DFT results

formula; space group; case; experiment; functional; volume [Å³/atom]
TiCo2Mn; #225; -; -; PET-OMat-S (machine-learned potential); 12.5
Ag2PdSn; #6; -2% uniaxial strain along [001]; -; DFT (PBE); 18.4
CuBr2; #123; -; CuBr2 (C2/m): volume 25.58 Å³/atom (293 K, diffraction); PBE+D3(BJ); 29.6
Mo2ZrN3; #194; -; -; DFT (PBE); 10.7
SnWO5; #31; -; -; r2SCAN meta-GGA; 14.1
LiRh; #187; -1% biaxial strain in the (0001) plane; -; SevenNet-l3i5 (machine-learned potential); 13.4
RuCo2Si6; Immm; -; -; PW91; 13.8
YNbO4; P2/c; +1% biaxial strain in the (010) plane; unstrained YNbO4 (C2/c): volume 12.22 Å³/atom (diffraction); RPBE; 12.9
TaMoS2Se2; #156; -; -; PBE+D3(BJ); 19.2
Mg3Al4; #12; +1% biaxial strain in the (001) plane; -; DFT-LDA; 18.3
Pt2PdNiSi4; Pm; -; -; DFT (PBEsol); 14.1
ordered AlP0.5As0.5; #156; -4.5% biaxial strain in the (11-20) plane; -; PBE+D3; 20.7
Cd4SSe2Te; #25; -1% uniaxial strain along [010]; -; DFT (PBEsol); 28.6
TiPtSi4; #22; at 20 GPa; -; rev-vdW-DF2; 13.0
hexagonal Gd2O3; P-3m1; +1% biaxial strain in the (0001) plane; unstrained Gd2O3 (Ia-3): volume 15.70 Å³/atom (diffraction); r2SCAN meta-GGA; 14.3
Sb2Te3; #71; at 2 GPa; Sb2Te3 (R-3m) at ambient pressure: volume 31.24 Å³/atom (diffraction); rev-vdW-DF2; 31.6
TiCoAl2; #160; -; -; PET-OMat-S (machine-learned potential); 14.7
Cd5HgS6; #8; -; -; Stillinger-Weber (force field); 24.9
Ga2NP; P3m1; -3% biaxial strain in the (0001) plane; -; PET-OMat-S (machine-learned potential); 15.4
KTiO3; #99; -; -; DFT (PBEsol); 14.7
ordered Sn0.125Si0.875; #156; -; -; PET-OMat-S (machine-learned potential); 22.1
orthorhombic Cd2SnO4; -; -; volume 12.51 Å³/atom (diffraction); RPBE; 13.8
MgLa2WO6; #148; -; -; DFT (PBE); 12.7
CoNi3Al4; #229; +1% biaxial strain in the (001) plane; -; DFT (PBEsol); 11.7
CdHgZn2S4; #156; -; -; Stillinger-Weber (force field); 22.2
ordered Ga0.625Al0.375N; #156; -; -; DFT (PBE); 11.3
WNbS3Se; #156; -; -; PBE+D3(BJ); 18.6
Bi3Sb2Te5; #166; +1% uniaxial strain along [0001]; -; PET-OMAD-S (machine-learned potential); 31.2
CoAl; #198; -; -; r2SCAN+SOC; 11.8
ordered Mo0.25W0.75S2; #44; -2% biaxial strain in the (010) plane; -; PBE+D3(BJ); 16.8
WSnS4; #74; -0.5% uniaxial strain along [010]; -; PET-OMat-S (machine-learned potential); 23.6
Ta3VO10; Amm2; +1.6% biaxial strain in the (001) plane; -; r2SCAN+rVV10; 16.4